We ran DFT (r2SCAN) on TaLaSr2O6 [C2/m] and found that its ΔH_f is -3.36 eV atom⁻¹.
We ran r²SCAN+rVV10 on HgP [R-3m] and found that its ΔH_f is 0.03 eV atom⁻¹.
We ran DFT (r2SCAN) on YIrGa2 [Cmcm] and found that its ΔH_f is -0.83 eV atom⁻¹.
We ran r²SCAN+rVV10 on PaYLiSe4 [Imma] and found that its ΔH_f is -1.78 eV atom⁻¹.
When CmBO3 [Pnma] is calculated with DFT (r2SCAN), the ΔH_f is -3.18 eV atom⁻¹.
We ran r²SCAN+U+rVV10 on Cr3TeI6Br [P3m1] and found that its ΔH_f is -0.57 eV atom⁻¹.
When gamma-glycine (C2H5O2N) is calculated with r²SCAN+rVV10, the ΔH_f is -0.64 eV atom⁻¹. Experimentally, it has a formation enthalpy of -528.6 kJ/mol (298.15 K, Active Thermochemical Tables evaluation).
We ran DFT (r2SCAN) on SnMg4 [Imma] and found that its ΔH_f is -0.02 eV atom⁻¹.
We ran DFT (r2SCAN) on Ir2NbHf [P4/mmm] and found that its ΔH_f is -0.73 eV atom⁻¹.
We ran DFT (r2SCAN) on Sc6Mg5Zn [Cmmm] and found that its ΔH_f is -0.08 eV atom⁻¹.
When InIrTb4 [F-43m] is calculated with DFT (r2SCAN), the ΔH_f is -0.68 eV atom⁻¹.
When Y2Cu4ZnSi3 [P-4m2] is calculated with DFT (r2SCAN), the ΔH_f is -0.56 eV atom⁻¹.